Calculated properties

We ran r²SCAN+D3(BJ) on Fr2CdTe2 (space group Ibam) and found that its calculated widest gap in the density of states around E_F is 2.090 eV and its calculated gap between the highest occupied and lowest unoccupied levels is 2.090 eV. When a neutral selenium interstitial in CuAsSe₂ (space group Pnma, orthorhombic) (32-atom simulation cell) is calculated with HSE06+D3(BJ), the calculated widest gap in the density of states around E_F is 0.654 eV and the calculated gap between the highest occupied and lowest unoccupied levels is 0.654 eV. When neutral interstitial lithium in defect wurtzite HC₂N₃ (72-atom simulation cell) is calculated with hybrid DFT (HSE06), the calculated widest gap in the density of states around E_F is 5.669 eV and the calculated gap between the highest occupied and lowest unoccupied levels is 0.000 eV. We ran hybrid DFT (HSE06) on gallium replacing cadmium (site 1 of 2) in MgCd₂Zn₂O₅ (space group Cm, monoclinic) (1 out of 10) and found that its calculated widest gap in the density of states around E_F is 1.811 eV and its calculated gap between the highest occupied and lowest unoccupied levels is 0.000 eV. When Cs₂SrMgBr₆ (space group Fm3̄m, cubic) is calculated with DD-r²SCANH, the calculated widest gap in the density of states around E_F is 7.047 eV and the calculated gap between the highest occupied and lowest unoccupied levels is 7.047 eV. We ran hybrid DFT (HSE06) on Bi substituting for Hf in HfS3 (space group P21/m) (1 in 8) and found that its calculated widest gap in the density of states around E_F is 1.288 eV, its total spin magnetic moment of the cell is 0.998 μ_B and its maximum site-projected spin moment is 0.148 μ_B. Measurements on undoped HfS3 (P21/m) find a band gap of 1.95 eV. When the neutral arsenic vacancy in Ba₄Au₂AsP (space group P2/m, monoclinic) (32-atom simulation cell) is calculated with r²SCAN+D3(BJ)-ATM (remark: doubtful), the calculated widest gap in the density of states around E_F is 0.321 eV. When Bi₂Ge₃O₉ (space group P6₃/m, hexagonal) is calculated with hybrid DFT (HSE06), the calculated widest gap in the density of states around E_F is 4.487 eV and the calculated gap between the highest occupied and lowest unoccupied levels is 4.487 eV.